{"compound": "cubic urania", "experiment": "formation enthalpy -256.6 kcal/mol, or -3.709 eV/atom (298 K, combustion calorimetry)", "method": "PET-OMat (a learned potential that was trained on PBE), at its own relaxed structure and not DFT's", "energy of formation [eV per atom]": -3.3}
{"compound": "Bi₂ZnB₂O₇ (bismuth zinc oxyborate)", "space_group": "Pba2", "method": "DFT-PBEsol", "remark": "of the electrons alone, at long wavelengths", "refractive index": 2.17, "birefringence": 0.0733}
{"compound": "Eu₃Sb₄S₉", "space_group": "Pnma", "experiment": "volume 24.77 Å³/atom (diffraction)", "method": "PBE+D3", "volume [Å³ per atom]": 23}
{"compound": "TbVO4", "space_group": "I41/amd", "experiment": "C66 13.1 GPa", "method": "vdW-DF2", "elastic constant C33 [GPa]": 278, "elastic constant C44 [GPa]": 44.5, "elastic constant C66 [GPa]": 17.5}
{"compound": "MgCu2-type GdAl₂", "experiment": "C11 161 GPa, C12 34.92 GPa (4 K, measured elastic constants)", "method": "vdW-DF3-opt2", "isotropic shear modulus [GPa]": 61.4, "isotropic Young's modulus [GPa]": 146, "isotropic Poisson's ratio": 0.188, "elastic constant C11 [GPa]": 166, "elastic constant C12 [GPa]": 33.8, "elastic constant C13 [GPa]": 33.8}
{"compound": "LuNi", "space_group": "Pnma", "method": "B3LYP", "lattice constant a [Å]": 6.999, "lattice constant b [Å]": 4.115, "lattice constant c [Å]": 5.354}
{"compound": "α-copper(I) azide", "experiment": "formation enthalpy 281 kJ/mol", "method": "vdW-DF2", "energy of formation [eV per atom]": 0.6}
{"compound": "InI", "space_group": "Cmcm", "method": "BLYP", "remark": "it relaxed far from the starting structure", "theoretical band gap [eV]": 2.4}
{"compound": "HgSO4", "space_group": "Pmn21", "experiment": "formation enthalpy -1.222 eV/atom (powder, standard thermochemical table)", "method": "r²SCANh", "energy of formation [eV per atom]": -1.1}
{"compound": "CuAl2-type Zr₂Ni", "experiment": "a = 6.483, c = 5.267 Å (CuAl2 (C16) type, 298 K)", "method": "rev-vdW-DF2", "lattice constant a [Å]": 6.461, "lattice constant c [Å]": 5.183}
{"compound": "ilmenite-type nickel(II) titanate", "system": "on the r2SCAN+U structure", "method": "r²SCANh", "theoretical least direct gap [eV]": 3.80}
{"compound": "MgTe2O5", "space_group": "Pbcn", "method": "DFT-PBEsol", "energy of formation [eV per atom]": -1.5}